Simulation summary

| Formula | Symmetry | Case | expt. | Functional | Remark | Result |
|---|---|---|---|---|---|---|
| PdNi | P-6m2, #187 | +0.75% equibiaxial strain in (10-10) | - | DFT (LDA) | - | D(E) averaged from about 0.2 eV below to about 0.2 eV above E_F 2.077 states/eV per atom; Fermi-surface average of v_F 1.931 10⁵ m/s; spin polarization around the Fermi energy -80.61 %; highest spin magnetic moment among all atomic sites 0.822 μB |
| CoCu | Pm-3m, #221 | - | - | vdW-DF-C09 | - | D(E) averaged from about 0.2 eV below to about 0.2 eV above E_F 0.829 states/eV per atom; Fermi-surface average of v_F 3.210 10⁵ m/s; spin polarization around the Fermi energy -73.06 %; highest spin magnetic moment among all atomic sites 1.350 μB |
| WTiO4 | Cmmm, #65 | uniaxial strain ε = +2.4% along [010] | - | DFT (PBEsol) | - | D(E) averaged from about 0.2 eV below to about 0.2 eV above E_F 0.583 states/eV per atom; E_strained − E_unstrained 7.625 meV per atom; stress along the uniaxial loading direction (positive for tension) 9.554 GPa |
| ZrMoSi | P-62m, #189 | cell parameters taken from ZrRuSi | - | DFT (PBE) | - | D(E) averaged from about 0.2 eV below to about 0.2 eV above E_F 1.000 states/eV per atom |
| Ti5AlI2 | I4/mmm, #139 | -3% [001] uniaxial strain, lateral dimensions fixed | - | DFT (LDA) | doubtful: the average over energy may be far from the value at the Fermi level itself, and can even change the other way | D(E) averaged from about 0.2 eV below to about 0.2 eV above E_F 1.020 states/eV per atom |
| Ni3Ag3Sn2 | Pm, #6 | - | - | DFT (r2SCAN) | - | D(E) averaged from about 0.2 eV below to about 0.2 eV above E_F 0.495 states/eV per atom |
| CoNi2Cu | P-6m2, #187 | cell parameters taken from RuNi2Cu | - | DFT (r2SCAN) | - | D(E) averaged from about 0.2 eV below to about 0.2 eV above E_F 1.084 states/eV per atom; Fermi-surface average of v_F 3.213 10⁵ m/s; spin polarization around the Fermi energy -72.23 %; highest spin magnetic moment among all atomic sites 2.051 μB |
| NbTi3Si2Ge2 | Pmm2, #25 | -0.8% equibiaxial strain in (001) | - | DFT (r2SCAN) | - | D(E) averaged from about 0.2 eV below to about 0.2 eV above E_F 0.478 states/eV per atom; E_strained − E_unstrained 2.003 meV per atom; half-trace of the in-plane stress tensor (compression negative) -2.258 GPa |
| TiSe2 (titanium(IV) selenide) | - | ultrathin sheet | - | revPBE | - | D(E) averaged from about 0.2 eV below to about 0.2 eV above E_F 0.236 states/eV per atom |
| CuTlF4 | R-3m | - | - | PBE+U | - | D(E) averaged from about 0.2 eV below to about 0.2 eV above E_F 0.556 states/eV per atom; spin polarization around the Fermi energy -70.83 %; highest spin magnetic moment among all atomic sites 0.569 μB |
| AlSbTe3 | R3m | - | - | vdW-DF-C09 | doubtful | D(E) averaged from about 0.2 eV below to about 0.2 eV above E_F 0.078 states/eV per atom |
| CSi3 | P3m1, #156 | - | - | GFN1-xTB (tight binding) | - | D(E) averaged from about 0.2 eV below to about 0.2 eV above E_F 0.048 states/eV per atom |
| NaPdIn | F-43m, #216 | at a pressure of 1.5 GPa | - | DFT (LDA) | - | D(E) averaged from about 0.2 eV below to about 0.2 eV above E_F 0.363 states/eV per atom; Fermi-surface average of v_F 8.685 10⁵ m/s |
| CuAsTe2 | R3m, #160 | at a pressure of 4 GPa | - | DFT (PBE) | - | D(E) averaged from about 0.2 eV below to about 0.2 eV above E_F 0.545 states/eV per atom; Fermi-surface average of v_F 6.995 10⁵ m/s |
| TaMoC2 | R-3m, #166 | - | - | DFT (PBEsol) | - | D(E) averaged from about 0.2 eV below to about 0.2 eV above E_F 0.436 states/eV per atom; Fermi-surface average of v_F 5.912 10⁵ m/s |
| PbNbO3 | Pm-3m | - | - | DFT (PBE) | - | D(E) averaged from about 0.2 eV below to about 0.2 eV above E_F 0.404 states/eV per atom |
| Ge2Si5C | Pmm2, #25 | strained +5.4% in shear between [010] and [001] | - | rev-vdW-DF2 | - | D(E) averaged from about 0.2 eV below to about 0.2 eV above E_F 0.043 states/eV per atom |
| B2 CeMg | Pm-3m, #221 | - | - | SCAN | doubtful | D(E) averaged from about 0.2 eV below to about 0.2 eV above E_F 3.868 states/eV per atom; spin polarization around the Fermi energy 74.36 % |
| MnAl (manganese aluminum) | Pm-3m, #221 | strained +4.5% in shear between [110] and [001] | unstrained MnAl (τ, P4/mmm): ordered moment = 1.94 μB (for Mn) | DFT (r2SCAN) | - | D(E) averaged from about 0.2 eV below to about 0.2 eV above E_F 0.523 states/eV per atom; Fermi-surface average of v_F 5.380 10⁵ m/s; spin polarization around the Fermi energy -43.05 %; highest spin magnetic moment among all atomic sites 3.337 μB |
| HfZr3TiN5 | Cm, #8 | uniaxial strain ε = -2.4% along [001] | - | DFT (PBE) | - | D(E) averaged from about 0.2 eV below to about 0.2 eV above E_F 0.353 states/eV per atom |
| Ta3W2Pt5 | P4/mmm, #123 | (001)-plane biaxial strain: -2.25%, cell clamped out of plane | - | DFT (PBE) | - | D(E) averaged from about 0.2 eV below to about 0.2 eV above E_F 0.668 states/eV per atom; E_strained − E_unstrained 32.69 meV per atom; half-trace of the in-plane stress tensor (compression negative) -15.48 GPa |
| FeAl | Pm-3m | -2% biaxial strain in the (110) plane | unstrained FeAl (Pm-3m): ordered moment = 0 μB (for Fe) | DFT (PBEsol) | - | D(E) averaged from about 0.2 eV below to about 0.2 eV above E_F 1.028 states/eV per atom; Fermi-surface average of v_F 3.293 10⁵ m/s; spin polarization around the Fermi energy -71.62 %; highest spin magnetic moment among all atomic sites 0.721 μB; E_strained − E_unstrained 12.98 meV per atom |
| Li2Co3Ni3C2 | P-4m2, #115 | cell parameters taken from Mg2Co3Ni3C2 | - | DFT (PBEsol) | - | D(E) averaged from about 0.2 eV below to about 0.2 eV above E_F 0.786 states/eV per atom; spin polarization around the Fermi energy -58.13 %; highest spin magnetic moment among all atomic sites 0.482 μB |
| 1T-TaS2 | P-3m1 | - | - | DFT (LDA) | - | D(E) averaged from about 0.2 eV below to about 0.2 eV above E_F 0.459 states/eV per atom; Fermi-surface average of v_F 5.662 10⁵ m/s; VRH shear modulus G 49.92 GPa; isotropic Young's modulus in the Voigt–Reuss–Hill (VRH) scheme 119.3 GPa; elastic constant C11 197.6 GPa; elastic constant C12 37.15 GPa |
| IrCu6Al | R-3m, #166 | -1% equibiaxial strain in (0001) | - | DFT (PBE) | - | D(E) averaged from about 0.2 eV below to about 0.2 eV above E_F 0.508 states/eV per atom |
| TiCoGe | P-62m, #189 | -0.75% equibiaxial strain in (0001) | - | DFT (PBE) | doubtful: the average over energy may be far from the value at the Fermi level itself, and can even change the other way | D(E) averaged from about 0.2 eV below to about 0.2 eV above E_F 0.789 states/eV per atom; spin polarization around the Fermi energy 9.43 % |
| TiNbN2 | P4/mmm, #123 | uniaxial strain ε = -1.6% along [001] | - | DFT (PBEsol) | doubtful: the k-mesh, or the interpolation on it, may be too coarse | D(E) averaged from about 0.2 eV below to about 0.2 eV above E_F 0.449 states/eV per atom; Fermi-surface average of v_F 7.849 10⁵ m/s |
| Cu3CTe | Pmmm | - | - | r2SCAN+rVV10 | - | D(E) averaged from about 0.2 eV below to about 0.2 eV above E_F 0.667 states/eV per atom |
| SrMgCuSb2 | P3m1, #156 | - | - | DFT (PBEsol) | - | D(E) averaged from about 0.2 eV below to about 0.2 eV above E_F 0.445 states/eV per atom |
| Zr6FeTe2 | P-62m, #189 | +1.5% equibiaxial strain in (0001) | - | vdW-DF-C09 | - | D(E) averaged from about 0.2 eV below to about 0.2 eV above E_F 0.758 states/eV per atom |
| hexagonal tungsten monocarbide | P-6m2, #187 | - | - | LAK | - | D(E) averaged from about 0.2 eV below to about 0.2 eV above E_F 0.101 states/eV per atom; direction-averaged ω_p 2.725 eV; free-carrier plasma energy in the ab plane 2.631 eV; c-axis unscreened plasma energy 2.904 eV; direction-averaged ρλ 39.30 10⁻¹⁶ Ω m²; basal-plane ρλ 40.65 10⁻¹⁶ Ω m² |
| B2NSb | R3m | - | - | DFT (PBE) | - | D(E) averaged from about 0.2 eV below to about 0.2 eV above E_F 0.204 states/eV per atom; Fermi-surface average of v_F 4.229 10⁵ m/s |